Simulation summary

| Crystal | Symmetry | Case | Theory | Result | observed |
|---|---|---|---|---|---|
| tetragonal F6 Rb3 Y1 | No. 139 | - | r²SCAN | optical dielectric constant calculated with r2SCAN 1.88 | - |
| rhombohedral O3 Rb2 Sn2 | No. 166 | - | HSE06+D3 | average volume per atom 22 Å³/atom | volume 23.07 Å³/atom (diffraction) |
| hexagonal B2 Ir3 Sc1 | No. 191 | (11-20)-oriented surface | r²SCAN | electron work function 4.7 eV | - |
| trigonal Ge3 O8 Si1 | No. 154 | (02-21)-oriented surface | r²SCAN | E_surf 1.4 J m-2 | - |
| Nd3Au3Sb4 | I-43d | (100) surface | r2SCAN+rVV10 | E_surf 1.3 J m-2 | - |
| tetragonal La1 Pt2 Zn4 | No. 136 | - | r²SCAN | bulk modulus K 113 GPa | - |
| LaIrIn2 | Cmcm | (010) surface, slab: large | RPBE | E_ads(N) from RPBE -0.27 eV; E_ads(O) from RPBE -1.43 eV; RPBE adsorption energy of N relative to that of O 1.16 eV | - |
| tetragonal As1 Li1 Zn1 | No. 129 | (101)-oriented surface | r²SCAN | E_surf 0.4 J m-2 | - |